First-principles data

formula, space group, case, functional, remark, result, expt.
Ti4AlSiC2, "Pm, #6", P = 15 GPa, SevenNet-0 (machine-learned potential), -, volume per atom 12.1 A^3/atom, -
HgZnTe2, "R3m, #160", "(0001) biaxial strain, ε = +1%", Stillinger-Weber (force field), -, volume per atom 31.2 A^3/atom, -
wurtzite indium arsenide, "P63mc, #186", -, PBE+D3(BJ), -, volume per atom 28.8 A^3/atom, InAs (F-43m): volume = 27.79 Å³/atom (diffraction)
Na3LiZn2S4, Imm2, +1.6% uniaxial strain along [100], LAK, -, calculated band gap Eg 2.45 eV, -
SnSe (tin selenide), -, nanosheet, rSCAN, -, IP 4.82 eV, -
LuV10Mn2, Cmcm, -, DFT-PBE, -, magnetic moment 0.00 μB/atom, -
FeCoNi2, "R-3m, #166", -, SevenNet-l3i5 (machine-learned potential), -, c44 79.71 GPa; ν (Hill average) 0.205; longitudinal sound velocity vl (polycrystalline) 5.264 km s⁻¹; transverse sound velocity vt of the polycrystalline aggregate 3.205 km s⁻¹; Debye temperature from elastic constants 475.2 K, -
Au3Ag2In2Sn3, "C2/m, #12", -, DFT-PBE, -, D(E) averaged from about 0.2 eV below to about 0.2 eV above EF 0.382 states/eV per atom, -
La2PbHfO6, "R-3, #148", P = 6 GPa, HSE06@PBE, -, calculated band gap Eg 3.11 eV, -
In2Te3 (indium(III) telluride), -, nanosheet, DFT (r2SCAN), doubtful, D(E) averaged from about 0.2 eV below to about 0.2 eV above EF 0.251 states/eV per atom, -
TiNb2MoN4, P3m1, -0.5% biaxial strain in the (11-20) plane, DFT (r2SCAN), -, volume per atom 10.3 A^3/atom, -
In4Ga2P3As3, Cm, -, DFT-PBEsol, -, volume per atom 24.9 A^3/atom, -